{"formula": "Y₂CN₂O₂ (11-20)", "sg": "P-3m1", "case": "9.2 Å film", "xc": "r2SCAN", "ionization potential (IP) [eV]": 4.72}
{"formula": "Ni₂B (dinickel boride)", "sg": "I4/mcm", "case": "substitutional In on the B site, 1 in 8", "xc": "r2SCAN", "substitution energy E_sub [eV]": 4.05}
{"formula": "Nb-Mn-Ru compound Nb₆Mn₅Ru", "sg": "Immm", "case": "(0 0 1) face, 6.5 Å film", "xc": "PBEsol", "net magnetic moment μ [μB per atom]": 0.39}
{"formula": "manganese platinum selenide MnPt₂Se₆", "sg": "C2/m", "case": "freestanding sheet, 1 layer", "xc": "PBEsol+U+SOC", "net magnetic moment μ [μB per atom]": 0.33}
{"formula": "rubidium potassium iron selenide RbKFe₂Se₄", "sg": "C2", "case": "substitutional P on the Se site (5-fold site), 1 in 16", "xc": "PBEsol", "substitution energy E_sub [eV]": 1.24}
{"formula": "RbH₂OF (0 1 0)", "sg": "Pnma", "case": "8.3 Å film", "xc": "HSE06", "calculated minimum direct band gap [eV]": 6.871}
{"formula": "B1 magnesium selenide", "case": "substitutional Co on the Mg site, 1 in 27", "xc": "PBEsol", "total spin moment per cell [μB]": 3, "largest local magnetic moment (spin contribution) [μB]": 2.301}
{"formula": "BeZn₅S₃Se₃", "sg": "Cm", "case": "substitutional Br on the S site (site 2 of 3), 1 in 9", "xc": "r2SCAN", "lattice parameter a [Å]": 16.80, "unit-cell edge length b [Å]": 3.862, "unit-cell edge length c [Å]": 7.841, "⟨d⟩ from the doped site to its 4 NNs [Å]": 2.622, "relative change in volume per atom [%]": 2.333}
{"formula": "Nb₂Ru₂CN", "sg": "Imma", "xc": "AM05", "volume per atom [A^3/atom]": 12.0}
{"formula": "rhodium platinum germanide RhPtGe", "sg": "F-43m", "case": "(1 1 0) face, 10.1 Å film", "xc": "MS-PBEl", "work function φ [eV]": 4.75}
{"formula": "titanium nickel phosphide Ti₄Ni₂P₃", "sg": "Amm2", "case": "(0 1 0) face, 5.4 Å film", "xc": "HSEsol", "work function φ [eV]": 3.59}
{"formula": "VW4Si10", "sg": "Fmmm", "xc": "HSE06", "remark": "doubtful: it includes the strain energy of another functional's geometry", "formation energy from the elements [eV atom⁻¹]": -0.39}
{"formula": "V-Al compound V₅Al₃", "sg": "I4/mmm", "case": "(1 0 0) face, 9.1 Å film", "xc": "r2SCAN", "surface energy [J/m²]": 2.17}
{"formula": "Rh-Co-Ni-Al compound RhCo₂NiAl₄", "sg": "R-3m", "xc": "PBEsol", "formation energy from the elements [eV atom⁻¹]": -0.71}
{"formula": "Ba2PtPd", "case": "(100) film, about 11 Å thick (on the ordered crystal's own axes), with Au for the outermost Pd", "xc": "HSE06", "remark": "doubtful: this k-mesh is coarse for a metal", "work function φ [eV]": 2.55}
{"formula": "Gd-Cd compound GdCd₃", "sg": "P6₃/mmc", "case": "(0001) face, 4.9 Å film", "xc": "r2SCAN", "electronic density of states near the Fermi level (within about 0.2 eV) [states/eV per atom]": 0.617, "spin polarization near the Fermi level [%]": 7.66, "largest local magnetic moment (spin contribution) [μB]": 7.047}
{"formula": "Ba2ScPbO6", "sg": "Fm-3m", "case": "neutral Ba vacancy, 30-atom cell, from the pure elements", "xc": "r2SCAN", "E_form [eV]": 10.38}
{"formula": "Pb₆S₂SeTe₃ (0 1 0)", "sg": "C2/m", "case": "6.6 Å film", "xc": "LDA", "remark": "doubtful", "work function φ [eV]": 4.59}
{"formula": "VRh2Ga", "sg": "P4/mmm", "xc": "r2SCAN", "lattice parameter a [Å]": 2.805, "unit-cell edge length c [Å]": 6.849}
{"formula": "Ba₃Al₂GeSi", "case": "thin film exposing the (100) face, about 11 Å thick (on the ordered crystal's own axes), with Cd for the outermost Al", "xc": "r2SCAN", "work function φ [eV]": 2.88}
{"formula": "strontium copper bismuth selenide SrCuBiSe₃", "sg": "P2₁/m", "case": "(0 1 0) face, 4.1 Å film", "xc": "HISS+SOC", "calculated band gap E_g [eV]": 2.10}
{"formula": "La4CuO7", "sg": "C2/m", "case": "Hf substituting for La (8-fold site), 25% Hf", "xc": "r2SCAN", "electronic density of states near the Fermi level (within about 0.4 eV) [states/eV per atom]": 0.000}
{"formula": "skutterudite iridium triarsenide", "case": "substitutional Os on the Ir site, 1 in 8", "xc": "r2SCAN", "substitution energy E_sub [eV]": 1.40}
{"formula": "Li2In2STe3", "sg": "C2", "case": "neutral S-on-Te antisite (site 1 of 2), 32-atom cell", "xc": "HSE06", "average outward displacement of the defect's nearest neighbors [Å]": -0.246, "greatest distance moved by any host atom [Å]": 0.349}
{"formula": "Ta11W", "sg": "Cmmm", "case": "(010) surface, 6.9 Å film", "xc": "HSE06", "remark": "doubtful: it includes the strain energy of another functional's geometry", "surface energy [J/m²]": 2.68}
{"formula": "LiAlP₂S₆", "sg": "C2/c", "case": "freestanding sheet, 1 layer", "xc": "r²SCAN+D3(BJ)", "electron affinity χ [eV]": 3.43}
{"formula": "GeSi₂", "sg": "Pmna", "xc": "CAM-B3LYP", "remark": "doubtful: the k-points may have missed a band edge, or a crossing of bands", "calculated largest energy gap near the Fermi level [eV]": 3.732, "calculated HOMO-LUMO energy gap ΔE_HL [eV]": 3.732}
{"formula": "Co-Cu-Al compound CoCu₃Al₅", "sg": "C2", "xc": "PBEsol", "electronic density of states near the Fermi level (within about 0.4 eV) [states/eV per atom]": 0.566, "spin polarization near the Fermi level [%]": -27.48, "largest local magnetic moment (spin contribution) [μB]": 0.814}
{"formula": "Ba2TbNbO6", "sg": "I4/m", "observed": "a = 5.984, c = 8.482 Å (diffraction)", "xc": "PBEsol", "lattice parameter a [Å]": 5.926, "unit-cell edge length c [Å]": 8.484, "crystallographic density D_x [g/cm³]": 6.939, "mean nearest-neighbour distance [Å]": 2.174, "minimum atomic pair distance r_min [Å]": 1.994}
{"formula": "Zr-Mn-Rh compound Zr₂MnRh", "sg": "P4/mmm", "case": "(1 1 0) face, 11.3 Å film", "xc": "r2SCAN", "remark": "doubtful", "work function φ [eV]": 3.86}
{"formula": "hafnium zirconium zinc oxide HfZr₂ZnO", "sg": "Cmc2₁", "xc": "PBEsol", "calculated band gap E_g [eV]": 0.00}
{"formula": "Ti-Cu-Zn compound Ti₃CuZn₂", "sg": "P4/mmm", "case": "(1 1 0) face, 7.8 Å film", "xc": "HSE03", "remark": "doubtful: it includes the strain energy of another functional's geometry", "surface energy [J/m²]": 1.84}